- Al4AsN2P [Amm2, #38]: GGA-PBE theoretical density 3.225 g/cm3, mean NN distance 2.084 Å, unit-cell parameter a 3.495 Å, b 7.109 Å, c-axis length 10.02 Å, mean nearest-neighbour (NN) distance of phosphorus for a coordination number of 4 2.320 Å
- Al2As4BGa [P-42m, #111]: GGA-PBEsol theoretical density 4.437 g/cm3, mean NN distance 2.259 Å, unit-cell parameter a 5.443 Å, c-axis length 5.485 Å, mean nearest-neighbour (NN) distance of aluminum for a coordination number of 4 2.442 Å, mean nearest-neighbour (NN) distance of boron for a coordination number of 4 2.149 Å
- Ni2Pt2RhRu [C2, #5]: GGA-PBEsol theoretical density 15.06 g/cm3, mean NN distance 2.602 Å, unit-cell parameter a 4.613 Å, b 7.943 Å, c-axis length 4.544 Å, angle β between the conventional lattice vectors a and c 109.6 °
- NaBiO3 (sodium bismuthate) [R-3c, #167]: r²SCAN theoretical density 7.051 g/cm3, mean NN distance 2.137 Å, unit-cell parameter a 5.718 Å, c-axis length 13.97 Å, mean nearest-neighbour (NN) distance of sodium for a coordination number of 3 2.279 Å [measured: NaBiO3 (R-3): density = 6.5 g/cm³ (given as relative density)]
- As2Ga8N5P [Imm2, #44]: GGA-PBEsol theoretical density 5.638 g/cm3, mean NN distance 2.063 Å, unit-cell parameter a 6.880 Å, b 6.992 Å, c-axis length 9.902 Å, mean nearest-neighbour (NN) distance of phosphorus for a coordination number of 4 2.274 Å
- Cu2SSnTe3Zn [P1, #1]: GGA-PBEsol theoretical density 5.882 g/cm3, mean NN distance 2.413 Å, unit-cell parameter a 5.902 Å, b 5.903 Å, c-axis length 7.180 Å, mean nearest-neighbour (NN) distance of tellurium for a coordination number of 4 2.637 Å
- ordered W0.5Mo0.5S0.5Te1.5 [Pmn21, #31]: PBE+D3(BJ) theoretical density 8.471 g/cm3, mean NN distance 2.616 Å, unit-cell parameter a 3.405 Å, b 13.62 Å, c-axis length 5.872 Å, mean nearest-neighbour (NN) distance of tellurium for a coordination number of 3 2.716 Å
- Si7Ge [P-43m]: GGA-PBEsol theoretical density 2.734 g/cm3, mean NN distance 2.364 Å, unit-cell parameter a 5.468 Å, mean nearest-neighbour (NN) distance of silicon for a coordination number of 4 2.364 Å, mean nearest-neighbour (NN) distance of germanium for a coordination number of 4 2.395 Å
- NaLiTa2O6 [R3]: r²SCAN theoretical density 6.753 g/cm3, mean NN distance 1.978 Å, unit-cell parameter a 5.284 Å, c-axis length 14.88 Å, mean nearest-neighbour (NN) distance of lithium for a coordination number of 6 2.261 Å, mean nearest-neighbour (NN) distance of sodium for a coordination number of 6 2.360 Å
- ordered Hf0.75Zr0.25 [Imm2, #44]: GGA-PBE theoretical density 11.47 g/cm3, mean NN distance 3.139 Å, unit-cell parameter a 3.208 Å, b 10.17 Å, c-axis length 5.562 Å, mean nearest-neighbour (NN) distance of hafnium for a coordination number of 12 3.177 Å
- AsGa3In3P2Sb3 [Pm, #6]: GGA-PBEsol theoretical density 5.337 g/cm3, mean NN distance 2.506 Å, unit-cell parameter a 7.390 Å, b 4.259 Å, c-axis length 10.44 Å, angle β between the conventional lattice vectors a and c 90.04 °
- Rb2PtI6 (rubidium hexaiodoplatinate) [Fm-3m, #225]: GGA-PBEsol theoretical density 5.398 g/cm3, mean NN distance 2.960 Å, unit-cell parameter a 11.15 Å, mean nearest-neighbour (NN) distance of rubidium for a coordination number of 12 3.945 Å [measured: a = 11.217 Å (diffraction)]
- ordered Ge1.5Sn1.5N4 [R-3m, #166]: GGA-PBE theoretical density 6.808 g/cm3, mean NN distance 2.060 Å, unit-cell parameter a 6.162 Å, c-axis length 15.27 Å, mean nearest-neighbour (NN) distance of tin for a coordination number of 4 2.115 Å
- GaAl2InO6 [Pm]: GGA-PBEsol theoretical density 5.430 g/cm3, mean NN distance 1.911 Å, unit-cell parameter a 5.540 Å, b 3.139 Å, c-axis length 6.179 Å, angle β between the conventional lattice vectors a and c 107.8 °
- W4Ta3Mo [Pm]: r²SCAN theoretical density 16.81 g/cm3, mean NN distance 2.639 Å, unit-cell parameter a 5.120 Å, b 5.143 Å, c-axis length 5.154 Å, angle β between the conventional lattice vectors a and c 90.04 °
- TaNbMo2Se8 [Pmm2]: rev-vdW-DF2 theoretical density 7.146 g/cm3, mean NN distance 2.570 Å, unit-cell parameter a 3.374 Å, b 12.91 Å, c-axis length 5.854 Å, mean nearest-neighbour (NN) distance of molybdenum for a coordination number of 6 2.554 Å
- CuAu-ordered In0.5Ga0.5P: GGA-PBEsol theoretical density 4.515 g/cm3, mean NN distance 2.418 Å, mean nearest-neighbour (NN) distance of indium for a coordination number of 4 2.523 Å, mean nearest-neighbour (NN) distance of gallium for a coordination number of 4 2.383 Å
- BrCl5CoNi2 [Cm, #8]: rev-vdW-DF2 theoretical density 3.932 g/cm3, mean NN distance 2.402 Å, unit-cell parameter a 15.33 Å, b 3.479 Å, c-axis length 7.065 Å, angle β between the conventional lattice vectors a and c 103.6 °
- ordered EuSe0.25S0.75 [Pm-3m, #221]: GGA-PBEsol theoretical density 6.729 g/cm3, mean NN distance 2.891 Å, unit-cell parameter a 5.781 Å, mean nearest-neighbour (NN) distance of sulfur for a coordination number of 6 2.891 Å, mean nearest-neighbour (NN) distance of selenium for a coordination number of 6 2.891 Å
- Pb2HfTiO6 [I4/m]: GGA-PBEsol theoretical density 9.503 g/cm3, mean NN distance 2.109 Å, unit-cell parameter a 5.642 Å, c-axis length 8.088 Å, mean nearest-neighbour (NN) distance of lead for a coordination number of 12 2.840 Å
- Co2Ge3PdTi3 [Amm2, #38]: GGA-PBEsol theoretical density 7.755 g/cm3, mean NN distance 2.444 Å, unit-cell parameter a 3.723 Å, b 10.57 Å, c-axis length 6.373 Å, mean nearest-neighbour (NN) distance of palladium for a coordination number of 4 2.487 Å
- SrCa5Nb2O8 [I4/mmm]: GGA-PBEsol theoretical density 4.894 g/cm3, mean NN distance 2.313 Å, unit-cell parameter a 6.607 Å, c-axis length 9.355 Å, mean nearest-neighbour (NN) distance of calcium for a coordination number of 6 2.325 Å, mean nearest-neighbour (NN) distance of strontium for a coordination number of 6 2.400 Å
- Al4Fe2LiNi4Zn [Pm, #6]: GGA-PBE theoretical density 6.124 g/cm3, mean NN distance 2.468 Å, unit-cell parameter a 6.357 Å, b 2.914 Å, c-axis length 8.091 Å, angle β between the conventional lattice vectors a and c 107.7 °
- Ag3O4Sb [P-43n, #218]: r²SCAN theoretical density 6.863 g/cm3, mean NN distance 2.075 Å, unit-cell parameter a 6.270 Å, mean nearest-neighbour (NN) distance of antimony for a coordination number of 4 1.905 Å